Computed values

With PBE+rVV10L, we obtain for hexagonal MoN in P63/mmc a density of states within about 0.4 eV of the Fermi energy of 0.394 states/eV per atom.
Calculations on a neutral B vacancy in calcite-type GaBO3 in R-3c (40-atom cell, from the pure elements) with DFT (LDA) (remark: doubtful: it includes the strain energy of another functional's geometry) yield a ΔEf of 11.22 eV.
When PtCu3 (Pm-3m) is measured, the formation enthalpy is -43.19 kJ/mol, or -0.1119 eV/atom (powder, direct synthesis calorimetry). With DFT-PBE, we obtain for PtCu3 in Pm-3m a ΔHf of -0.14 eV/atom.
Calculations on orthorhombic Ga2NP in Pmn21 with DFT (LDA) yield a V/N of 15.0 Å^3/atom.
With PBE+D3(BJ), we obtain for the (11-20) surface of trigonal MgZn3O4 in P3m1 (film 8.1 angstroms in thickness) an E_vac − E_VBM of 5.78 eV.
With DFT-PBE, we obtain for the (001) surface of cubic Co in Fm-3m (film 3.5 angstroms in thickness) a density of states within about 0.2 eV of the Fermi energy of 1.152 states/eV per atom, a spin polarization near EF of -72.95 % and a largest single-site spin moment (m_max) of 1.768 μ_B.
With DFT-r2SCAN, we obtain for cubic SnTe2 in Pa-3 (remark: doubtful) a density of states within about 0.4 eV of the Fermi energy of 0.567 states/eV per atom.
Calculations on the (010) surface of orthorhombic GaAl2Sb3 in Imm2 (film 13.1 angstroms in thickness) with DFT-r2SCAN yield a calculated direct gap Eg,dir of 1.401 eV.